When YAu2 (space group I4/mmm, No. 139) is calculated with r2SCAN meta-GGA, the V/N is 20.9 A^3/atom.
When Zr4TiN5 (space group I4/m, No. 87) is calculated with r2SCAN meta-GGA, the V/N is 11.6 A^3/atom.
We ran r2SCAN+rVV10 on Cu2NS4 (space group Pca2_1, No. 29) and found that its V/N is 16.8 A^3/atom.
When PbS (space group P-1) is calculated with r2SCAN+rVV10, the V/N is 26.6 A^3/atom. Experiment gives PbS (Fm-3m) a volume of 26.06 Å³/atom (250 K, diffraction).
When Ti5Si2Sb2 (space group Cmce, No. 64) is calculated with r2SCAN meta-GGA, the V/N is 17.5 A^3/atom.
When Mg2Pd5Te (space group Pbam, No. 55) is calculated with r2SCAN meta-GGA, the V/N is 16.2 A^3/atom.
We ran r2SCAN meta-GGA on V3Cr3C (space group Fd-3m, No. 227) and found that its V/N is 11.4 A^3/atom.
When LiTaTeO6 (space group R3, No. 146) is calculated with r2SCAN meta-GGA, the V/N is 11.3 A^3/atom.
We ran r2SCAN meta-GGA on Cs27Ga11Te10 (space group P3) and found that its V/N is 50.2 A^3/atom.
We ran HSEsol on BiIn15Se8S16 (space group Cm, No. 8) and found that its V/N is 30.6 A^3/atom.
We ran r2SCAN0 on ScTaSi2O8 (space group I-4m2, No. 119) and found that its V/N is 10.2 A^3/atom.
We ran r2SCAN meta-GGA on NbO2Br (space group P4/n) and found that its V/N is 21.4 A^3/atom.